First-principles data

formula	space group	case	functional	remark	V/N [Å^3/atom]	measured
As2LuNaO7	C2	-	SevenNet-l3i5 (machine-learned potential)	-	14	-
NOV	I41md	-	MS0	-	11	-
CSi3Sn2	Imm2	+0.75% equibiaxial strain in (100)	HSE	-	21	-
ReSeTe	Pm	-	optB88-vdW	-	24	-
Au	Fm-3m	+1.5% uniaxial strain along [111]	r²SCAN	doubtful: the k-mesh, or the interpolation on it, may be too coarse	18	unstrained Au (Fm-3m): volume 16.96 Å³/atom (diffraction)
MgLa2GeO6	R-3	-	GGA-PBEsol	-	12	-
CGe3SiSn3	Pm	-	GGA-PBEsol	doubtful: this method may have relaxed the cell to another structure than the given one	23	-
Mg2Li	C2/c	-	r²SCAN	-	21	-
sphalerite-type CdTe	-	-	r²SCAN	-	35	volume 34.01 Å³/atom (diffraction)
Ag5SbY	P4/mmm	-	DFT-LDA	-	20	-
H6Mg2Sr	P-31m	-1.5% equibiaxial strain in (11-20)	vdW-DF-C09	-	13	-
Ag2ScSe6Sr2Y	Cm	-	r²SCAN	-	25	-